First-principles data

compound; symmetry; method; K_0 [GPa]; experiment
MgInGaTe₂Se₂; R3m, #160; r2SCAN+rVV10; 30; -
La2HfTiO4N2; Pc; DFT (r2SCAN); 175; -
K2IrVO6; Fm-3m; DFT (r2SCAN); 191; -
NaAg₃Ni₂O₆; R3̄c, #167; DFT (r2SCAN); 146; -
BiIrTe; P2₁3, #198; r2SCAN+rVV10; 126; -
CoFe₃IrS₁₃; P2₁, #4; DFT (r2SCAN); 59; -
ThGeO4; I41/amd; DFT (r2SCAN); 169; bulk modulus 184 GPa (zircon, 300 K, high-pressure powder x-ray diffraction)
Rb₂CuPd₂S₄; Fmmm, #69; r2SCAN+rVV10; 30; -
Ti₃Ru₂OsP₃; Cm, #8; r2SCAN+rVV10; 243; -
ZnGa₂As₂S; Imm2, #44; DFT (r2SCAN); 72; -
NbCo; Pm3̄m, #221; DFT (r2SCAN); 195; -
Re2IrB6; Cmcm; DFT (r2SCAN); 341; -
LiAl₃Si₆; Pmma, #51; DFT (r2SCAN); 87; -
Sc₂Ti₅Ge₂N₁₀; P2/m, #10; r2SCAN+rVV10; 165; -
VSbO₄; P2₁/m, #11; r2SCAN+rVV10; 29; -
Pd₃Se₄; C2/m, #12; DFT (LDA); 104; -
Li₄NbO₄; I4/m, #87; DFT (r2SCAN); 81; -
KNa₉In₂O₈; Pnma, #62; DFT (r2SCAN); 56; -
BaCo₂MnO₆; R3̄, #148; r2SCAN+U; 120; -
Pb₇Bi₄Te₁₁Se₂; P3̄m1, #164; r2SCAN+rVV10; 37; -
Co₈Pt; I4/mmm, #139; DFT (r2SCAN); 201; -
Ca₂Sc₄O₇; P1̄, #2; DFT (r2SCAN); 142; -
SrPbMn₂Si₂O₉; Pca2₁, #29; r2SCAN+U; 87; -
InTeSe; P2₁/c, #14; r2SCAN+rVV10; 21; -
Nb2MoSe; P4mm; DFT (r2SCAN); 74; -
Cs4CuTa3F22; P-1; r2SCAN+rVV10; 17; -
CuNiO2; C2/m; r2SCAN+U; 175; -
SrLaNiH₅; P2₁/m, #11; DFT (r2SCAN); 59; -
PtCuAs; C2/m, #12; DFT (r2SCAN); 132; -
NaLiZrWN₄; Pc, #7; DFT (r2SCAN); 65; -
LiCuFeSnS₄; I4̄, #82; DFT (r2SCAN); 57; -
TlGa₄Al₃I₁₆; P1, #1; DFT (r2SCAN); 6; -